rVV10 run on C6H20Cl2N2O10 (C2/c), at 3 GPa finished: average volume per atom = 7.6 Å3/atom; vs measured: C6H20Cl2N2O10 (C2/c) at ambient pressure: volume = 8.63 Å³/atom (150 K, diffraction)
SG4 run on LaAg₅Se₄ (C2/m) finished: average volume per atom = 23.1 Å3/atom
rVV10 run on WRe₂S₂Se₂Te₂ (P3m1) finished: average volume per atom = 22.0 Å3/atom
r2SCAN+D3(BJ) run on C7H8Se (P21), at 0.5 GPa finished: average volume per atom = 10.1 Å3/atom
PET-OMat-S (machine-learned potential) run on Nd₂FeCoO₆ (P4/mmm), under an applied pressure of 5 GPa finished: average volume per atom = 11.0 Å3/atom
PET-OMat-S (machine-learned potential) run on ordered Zr₀.₅Ti₀.₅Co (Fm-3m), -0.8% (111) biaxial strain finished: average volume per atom = 14.7 Å3/atom
DFT (PBEsol) run on TiNbSi₄ (C2/m), +1.5% (001) biaxial strain finished: average volume per atom = 14.6 Å3/atom
mBEEF run on Sr₂Pd₄As₃ (I-4m2), under an applied pressure of 4 GPa finished: average volume per atom = 19.8 Å3/atom
MACE-MPA-0+D3(BJ) (machine-learned potential) run on AlCl3 (C2/c), at 2 GPa finished: average volume per atom = 23.6 Å3/atom; vs measured: AlCl3 (C2/m) at ambient pressure: volume = 22.09 Å³/atom (diffraction)
r2SCAN meta-GGA run on Ti₂TaMoC₃ (P-1), +1% (010) biaxial strain finished: average volume per atom = 11.9 Å3/atom
PET-OMat-S (machine-learned potential) run on Zr₂NbSb (P4/mmm) finished: average volume per atom = 21.3 Å3/atom
r2SCAN+rVV10 run on Ti3HfO (Pm-3m) finished: average volume per atom = 14.9 Å3/atom
r2SCAN meta-GGA run on TiPtAl2 (P21/m) finished: average volume per atom = 15.2 Å3/atom
PET-MAD-S 1.6 (machine-learned potential) run on TiPtSi₂ (Pmmm), uniaxial strain ε = -2% along [010] (remark: doubtful: it relaxed to a cell whose proportions differ from the given one's by over 8%) finished: average volume per atom = 13.9 Å3/atom
r2SCAN meta-GGA run on YLuSi2 (Amm2) finished: average volume per atom = 20.8 Å3/atom
MS-B86bl run on Mg₂Pt₉Ru (P4/mmm) finished: average volume per atom = 14.8 Å3/atom
DFT (PBEsol) run on AgHgF₃ (Pm-3m) finished: average volume per atom = 17.7 Å3/atom
HISS run on VRh8 (I4/mmm), at 6 GPa finished: average volume per atom = 13.0 Å3/atom
rVV10 run on HfTiPtS₆ (Cm) finished: average volume per atom = 20.7 Å3/atom
DFT (PBEsol) run on Co₃CuAl₂ (P3m1), under an applied pressure of 4.5 GPa finished: average volume per atom = 11.4 Å3/atom
DFT (PBEsol) run on ordered Ba₀.₇₅Sr₀.₂₅TaIr (I4mm) finished: average volume per atom = 25.9 Å3/atom
r2SCAN meta-GGA run on HfCuSn (Pnma) finished: average volume per atom = 18.2 Å3/atom
HSE06 hybrid DFT run on Rb₂PdH₆ (Fm-3m), -1% (001) biaxial strain finished: average volume per atom = 17.3 Å3/atom
PET-MAD-S 1.6 (machine-learned potential) run on V₄MoGe₃ (I4/mcm) finished: average volume per atom = 14.0 Å3/atom
r2SCAN meta-GGA run on In₂Ga₃Al₂As₇ (R3m) finished: average volume per atom = 24.4 Å3/atom
Stillinger-Weber (force field) run on ordered Cd₀.₈Hg₀.₂Se₀.₄Te₀.₆ (R3m), under an applied pressure of 4 GPa finished: average volume per atom = 29.0 Å3/atom
r2SCAN meta-GGA run on CdPb₃S₂SeTe (I4mm) finished: average volume per atom = 28.6 Å3/atom
r2SCAN meta-GGA run on NbMoCo (Cm), under an applied pressure of 7.5 GPa finished: average volume per atom = 14.2 Å3/atom
SevenNet-l3i5+D3(BJ) (machine-learned potential) run on Sr₂AgO₂Cl (R-3m) finished: average volume per atom = 22.1 Å3/atom
HSE06 hybrid DFT run on Si₃CSe₈ (C2) finished: average volume per atom = 29.4 Å3/atom
r2SCAN meta-GGA run on TiVO4 (I-4m2) finished: average volume per atom = 11.1 Å3/atom
r2SCAN meta-GGA run on Cr₃Fe (Cmcm) (remark: doubtful) finished: average volume per atom = 12.3 Å3/atom